Simulation summary

Formula & Space group & Case & expt. & Functional & Remark & Average volume per atom [Å³/atom] \\
\hline
hexagonal MgYCu2 & P63/mmc & - & - & r2SCAN & - & 19 \\
rhombohedral Al3B2N4Sb & R3m & - & - & HSE06 & - & 11 \\
Nb3Mo3PtAl & R3 & - & - & MACE-MPA-0 (machine-learned potential) & - & 17 \\
orthorhombic Cu6SnWSe4S4 & Imm2 & - & - & r²SCAN+SOC & - & 21 \\
orthorhombic ordered Sr2Sb0.5As0.5 & Cmcm & - & - & LDA & - & 32 \\
monoclinic ordered AgFeTe0.5S1.5 & C2 & - & - & LDA & not the ground state; doubtful & 18 \\
tetragonal MnFeSe2 & P-4m2 & - & - & rVV10 & - & 19 \\
cubic K2YO6Br & Fm-3m & - & - & SCAN+rVV10 & - & 13 \\
orthorhombic ordered BaMgSe1.5S0.5 & Pmm2 & - & - & PET-MAD-S 1.6 (machine-learned potential) & - & 28 \\
thortveitite-type Mg2P2O7 & - & - & volume 10.69 Å³/atom (diffraction) & MACE-MPA-0 (machine-learned potential) & - & 11 \\
wurtzite AlSb & P63mc & -0.75% biaxial strain in the (0001) plane & unstrained AlSb (F-43m): volume 28.86 Å³/atom (diffraction) & PBEsol & - & 29 \\
Y6InBiCO & F-43m & - & - & LDA & - & 21 \\
HP-Bi2O3 & - & - & Bi2O3 (P-421c): volume 16.88 Å³/atom (diffraction) & r²SCANh+SOC & - & 16 \\
rhombohedral BaIr2Cu & R3m & - & - & HISS & - & 22 \\
CaNi3ZnAl & P2/m & - & - & HSE12s+SOC & - & 15 \\
rhombohedral ordered Mg0.5Zn0.5O & R3m & biaxially strained by +3.6% in the (10-10) plane & - & rigid-ion Morse (force field) & - & 12 \\
hexagonal V3AlC2 & P63/mmc & - & - & r²SCAN+rVV10 & - & 11 \\
hexagonal Zr4N2SbS & P-6m2 & - & - & r²SCAN-L & - & 16 \\
Pb3ZnS2Se2 & R3m & - & - & PET-OMat-S (machine-learned potential) & - & 26 \\
rhombohedral RbBiTe2 & R-3m & - & - & PBEsol & - & 38 \\
orthorhombic ScHgGaAl & Pmmm & - & - & SevenNet-l3i5 (machine-learned potential) & - & 19 \\
rhombohedral ordered Cd0.8Mg0.2Se0.2Te0.8 & R3m & - & - & r2SCAN & - & 34 \\
HfTa2CN2 & I4mm & - & - & optPBE-vdW & - & 11 \\
NbWS3Te & P3m1 & - & - & rVV10 & - & 21 \\